Computed values

r²SCAN run on Mn₃N [Cmcm] finished: shear modulus = 82 GPa, Young's modulus = 194 GPa
r²SCAN run on AcAl2 [Fd-3m] finished: shear modulus = 45 GPa, Young's modulus = 108 GPa
r²SCAN run on HP2O3 [P1] finished: energy of formation = -1.52 eV/atom
HSE run on HfPdBa₂O₅ [P4/mmm] finished: energy of formation = -2.68 eV/atom
r²SCAN run on Hf₈N₅ [P4̄m2], neutral nitrogen vacancy finished: change of the net moment by a vacancy = 0.00 μB
r²SCAN run on Sn₅As₆ [C2/m] finished: calculated band gap = 0.00 eV
r²SCAN run on Co₄Zr₃Si₄ [Immm] finished: mean energy of a set of vacancies = 2.29 eV
HSE run on Al2TeO6 [P-31m] finished: net moment = 0.00 μB/atom
DD-r²SCANH with spin-orbit coupling run on In₃YS₆ [P2₁/m] finished: calculated band gap = 2.29 eV
HSE run on Al₇As₄PS₃ [Pmc2₁] finished: calculated band gap = 2.92 eV
r²SCAN run on InIrCa₄ [F4̄3m] finished: volume = 29.1 Å³/atom
r²SCAN with the RPA's correction run on GaTi₂N [P6₃/mmc], neutral gallium vacancy finished: energy of a vacancy of Ga with the RPA's correction = 2.94 eV
r²SCAN run on CaNaSiTe₃ [C2/m] finished: net moment = 0.00 μB/atom
r²SCAN run on AlNi₃Fe₂ [P4/mmm] finished: volume = 11.4 Å³/atom
r²SCAN run on CoPt [I41/amd] finished: volume = 13.4 Å³/atom; vs measured: CoPt (P4/mmm): volume = 13.34 Å³/atom (diffraction)
r²SCAN run on Au3TaS4 [P-43m] finished: energy of formation = -0.39 eV/atom
HSE run on GaBAs2 [Pna21] finished: calculated least direct gap = 1.48 eV, calculated band gap with spin-orbit coupling = 1.37 eV
r²SCAN run on Ta2W4Mo3 [P3m1] finished: volume = 16.2 Å³/atom
r²SCAN run on HfAgTe [P4/nmm] finished: calculated band gap = 0.00 eV
r²SCAN run on PbHg₃Ni [R3̄m] (remark: the magnetic order is undecided) finished: largest atomic moment = 0.08 μB, magnetisation = 0.01 T, size of the spin polarisation at Fermi level = 4 %, lead of parallel spins over the best other order = 0.0 meV per magnetic atom
r²SCAN run on Ag4TeO5 [C2/c] finished: net moment = 0.00 μB/atom
HSE run on Mg5PdCd4Si10P20 [I-4] finished: calculated band gap = 1.05 eV
r²SCAN run on Ge2Ru3O10 [P21/c] finished: energy of formation = -1.22 eV/atom
the study of adsorption in HSE06+D4 (starting from r²SCAN's structures) run on CaFe2O4-type strontium indate, (001) surface finished: adsorption energy of CO by HSE06+D4 = -0.49 eV
r²SCAN run on Ag₃Mg₂La₃LiAs₆ [R3] finished: energy of formation = -1.00 eV/atom
r²SCAN+rVV10 run on CdMg₈Na₇OF₂₃ [Pm] finished: energy above competing phases = 29 meV/atom
r²SCAN run on Ti6C2N3 [C2/m] finished: volume = 10.7 Å³/atom
r²SCAN run on NiMo₃Ge₃Si [R3] finished: shear modulus = 93 GPa, Young's modulus = 239 GPa
r²SCAN run on Co₃As [Cmcm] (remark: the magnetic order is undecided) finished: net moment = 0.00 μB/atom
r²SCAN+rVV10 run on W₆In₄N₉ [P6̄2m] finished: density = 10.15 g/cm³, energy above competing phases = 96 meV/atom, cohesive energy = 5.87 eV/atom, states at Fermi level = 0.15 per eV per atom
GGA-PBEsol run on Pt₂PdBa [R3̄m], neutral palladium vacancy finished: change of the net moment by a vacancy = 0.00 μB
r²SCAN+rVV10 run on orthorhombic copper monotelluride finished: calculated band gap = 0.00 eV